Computed values

NaAuC2N2 (R-3), (0001) plane strained biaxially by +0.5%
functional: HSE06@PBE
calculated Eg: 2.12 eV

HfZrSnO6 (P3m1)
functional: MACE-MPA-0 (machine-learned potential)
average volume per atom: 11.2 Å3/atom

BaGd2Te4 (Pnma)
functional: PBE+U
magnetic moment: 0.00 μB per atom

AlGaO3 (R3c), +0.5% uniaxial strain along [0001]
functional: MACE-MPA-0+D3(BJ) (machine-learned potential)
average volume per atom: 9.2 Å3/atom

YAu2Tl (Fm-3m)
functional: PBEsol
average volume per atom: 21.0 Å3/atom

YAlO3 (Imma), uniaxial [001] strain of +0.75%
functional: PBE
electron effective mass m*: 0.81 m_0

Ni (Fm-3m), (111) plane strained biaxially by +0.8%
functional: PBEsol
electronic density of states near the Fermi level (within about 0.2 eV): 1.757 states/eV per atom
mean Fermi velocity ⟨vF⟩: 2.755 10⁵ m/s
spin polarisation in the vicinity of the Fermi level: -79.52 %
maximum spin magnetic moment on a single atom: 0.632 μ_B
experimental value: unstrained Ni (Fm-3m): ordered moment 0.6 μB (for Ni, reduced to saturation at 0 K)

BaTiO2S (Pmm2), (010) plane strained biaxially by -0.8%
functional: PBEsol
calculated lowest direct bandgap: 1.500 eV

Ga2B2N3As (Pmm2), under 4 GPa pressure
functional: rev-vdW-DF2
electron effective mass m*: 0.46 m_0

Cd3Hg2S3Se2 (R3m), (0001) plane strained biaxially by -1%
functional: PBE
strain perpendicular to the (0001) plane: 0.832 %

CoNiSi2Ge2 (R-3m)
functional: PBE
remark: doubtful: it includes the strain energy of another functional's geometry
ΔHf: -0.27 eV per atom

Co2AgCu (P-6m2)
functional: PET-OMat-S (machine-learned potential)
elastic modulus C44: 40.53 GPa
Poisson's ratio (Hill): 0.337
longitudinal wave velocity of the polycrystalline aggregate: 4.800 km/s
aggregate shear-wave velocity VS: 2.381 km/s
θD^el: 338.4 K

Cd4SSeTe2 (P3m1)
functional: MACE-MPA-0 (machine-learned potential)
remark: without LO-TO splitting
highest optical phonon frequency at Γ: 243 1/cm

Ti3W4 (Fmmm)
functional: PET-MAD-S 1.6 (machine-learned potential)
ΔHf: -0.04 eV per atom

Ga3NPAs (P3m1)
functional: PBEsol
electronic density of states near the Fermi level (within about 0.2 eV): 0.092 states/eV per atom

VNiAu (Imm2)
functional: PBE
density of states at the Fermi level: 0.788 states/eV per atom
mean Fermi velocity ⟨vF⟩: 3.033 10⁵ m/s